Calculated properties

| Crystal | Symmetry | Theory | Remark | Result | experiment |
|---|---|---|---|---|---|
| tetragonal CsPb<sub>2</sub>Br<sub>5</sub> | - | r2SCANh | - | cell length a 8.517 Å; c lattice constant 15.557 Å | a = 8.476, c = 15.197 Å (powder XRD) |
| L21 Cu<sub>2</sub>MnAl | - | RPBE | - | cell length a 5.999 Å | a = 5.937 Å (L2_1 Heusler) |
| goslarite (ZnSO<sub>4</sub>·7H<sub>2</sub>O) | - | HSEsol | - | cell length a 6.654 Å; unit-cell edge length b 11.781 Å; c lattice constant 11.912 Å | - |
| Eu3In2P4 | Pnnm | vdW-DF2 | - | cell length a 6.843 Å; unit-cell edge length b 16.454 Å; c lattice constant 4.445 Å | a = 6.699, b = 16.097, c = 4.271 Å (90 K, diffraction, on the paper's own axes) |
| tellurium tetrachloride | C2/c | revPBE | it relaxed far from the starting structure | cell length a 20.402 Å; unit-cell edge length b 11.740 Å; c lattice constant 19.608 Å; beta 111.46 deg | - |
| Li3BO3 | P21/c | r2SCAN+D3 | - | cell length a 3.205 Å; unit-cell edge length b 9.096 Å; c lattice constant 8.220 Å; beta 100.73 deg | - |
| copper zinc germanium selenide | I-4 | rVV10 | - | cell length a 5.709 Å; c lattice constant 11.332 Å | a = 5.607, c = 11.04 Å (powder XRD) |
| tetragonal cerium dicarbide | - | vdW-DF3-opt2 | - | cell length a 3.740 Å; c lattice constant 6.299 Å | a = 3.878, c = 6.473 Å (tetragonal) |
| La3Se4 | I-43d | vdW-DF3-opt2 | - | cell length a 9.020 Å | a = 9.06 Å (diffraction) |
| indium vanadate | Cmcm | revTPSS | - | cell length a 5.771 Å; unit-cell edge length b 8.595 Å; c lattice constant 6.680 Å | a = 5.733, b = 8.501, c = 6.559 Å (powder XRD, on the paper's own axes) |
| C15 LuIr<sub>2</sub> | - | DFT-PBE | - | cell length a 7.514 Å | a = 7.443 Å (C15) |
| praseodymium ruthenium phosphide (PrRu4P12) | Im-3 | MS2 | - | cell length a 8.053 Å | a = 8.049 Å (skutterudite) |
| PbFeO(BO<sub>3</sub>) | Pnma | RPBE | - | cell length a 7.650 Å; unit-cell edge length b 6.094 Å; c lattice constant 8.441 Å | a = 7.009, b = 5.941, c = 8.334 Å (X-ray diffraction, on the paper's own axes) |
| SmRh2 | Fd-3m | HSE06+D3 | - | cell length a 7.412 Å | a = 7.54 Å (diffraction) |
| Na2Ti6O13 | C2/m | revPBE | - | cell length a 15.428 Å; unit-cell edge length b 3.774 Å; c lattice constant 9.346 Å; beta 99.63 deg | - |
| double perovskite AgBr<sub>6</sub>Cs<sub>2</sub>Tl | - | rVV10 | - | cell length a 11.217 Å | a = 11.08 Å |